Computed values

PBEsol+D3(BJ) run on BaAlSnH in #156 finished: volume = 22.4 Å3/atom
PET-OMAD-S (machine-learned potential) run on Ti3NbAl4 in #12 finished: volume = 15.9 Å3/atom
r²SCAN run on NaLiZnSe2 in P3m1 finished: volume = 20.9 Å3/atom
revPBE0 run on ordered In0.75Al0.25N in #6 finished: volume = 14.2 Å3/atom
Stillinger-Weber (force field) run on ordered Cd0.25Hg0.75S0.25Te0.75 in #160 finished: volume = 31.4 Å3/atom
PET-OMat-S (machine-learned potential) run on B2Al2NAsP2 in #5 finished: volume = 13.9 Å3/atom
r2SCAN-L run on Zr5Pt3 in #115 finished: volume = 19.3 Å3/atom
EAM (force field) run on WCo5 in P-62m finished: volume = 11.9 Å3/atom
optB86b-vdW run on ordered Sc0.75Al0.25N in #166 finished: volume = 10.6 Å3/atom
TM run on Sr4GeS5 in #79, 2 GPa finished: volume = 25.2 Å3/atom
r2SCAN+SOC run on ordered Pd4Te0.5S0.5 in #81, (001) in-plane biaxial strain of -0.8% finished: volume = 16.0 Å3/atom
Stillinger-Weber (force field) run on ZnTe (zinc telluride) in #186, 2 GPa finished: volume = 27.4 Å3/atom [lab value: ZnTe (F-43m) at ambient pressure: volume = 28.22 Å³/atom (diffraction)]
HSE06 run on BaCaBeSb2 in Cmc21, at 2 GPa finished: volume = 28.6 Å3/atom
HSE06 run on Cu2HgGeS2Te2 in C2 finished: volume = 24.2 Å3/atom
r²SCAN run on MgIn2O4 (magnesium indium oxide) in #160 finished: volume = 12.7 Å3/atom
optPBE-vdW run on Ag2N2C2SO in Pm finished: volume = 18.4 Å3/atom
EAM (force field) run on D022 TaPd3 in I4/mmm, -1.5% biaxial strain in the (001) plane (remark: doubtful: it relaxed to a cell whose proportions differ from the given one's by over 8%) finished: volume = 15.6 Å3/atom [lab value: unstrained TaPd3 (I4/mmm): volume = 15.01 Å³/atom (diffraction)]
PBEsol run on ScPt2Zn in I4/mmm, -0.75% uniaxial strain along [100] finished: volume = 15.3 Å3/atom
MACE-MPA-0 (machine-learned potential) run on Pd5Ag in #123 finished: volume = 15.9 Å3/atom
PET-OMat-S (machine-learned potential) run on AlBP2 in #31, uniaxial strain ∥ [100]: +1.5% finished: volume = 16.1 Å3/atom
r²SCAN run on ordered Mg0.25Cd0.75Te in #156, uniaxial strain ∥ [1-100]: +2% finished: volume = 35.1 Å3/atom
MACE-MPA-0 (machine-learned potential) run on L12 VRh3, uniaxial strain ∥ [111]: +1.5% finished: volume = 14.0 Å3/atom [lab value: unstrained VRh3 (Pm-3m): volume = 13.55 Å³/atom (diffraction)]
r2SCAN+SOC run on MnIr in #51 (remark: not the ground state; doubtful) finished: volume = 12.3 Å3/atom [lab value: MnIr (P4/mmm): volume = 13.53 Å³/atom (diffraction)]
PET-MAD-S 1.6 (machine-learned potential) run on Ra2ZnSO6 in #225 finished: volume = 12.5 Å3/atom